When ReNi2Os (Pmmn) is calculated with DFT-r2SCAN, the calculated bandgap energy is 0.0 eV.
When CuN3 (I4_1/amd) is calculated with DFT-r2SCAN, the formation energy per atom is 0.6 eV atom⁻¹. As measured, it has a formation enthalpy of 281 kJ/mol.